Calculated properties

orthorhombic PdSe₂ (Pbca) by BEEF-vdW => volume 24.4 Å³/atom [expt.: volume 21.20 Å³/atom (diffraction)]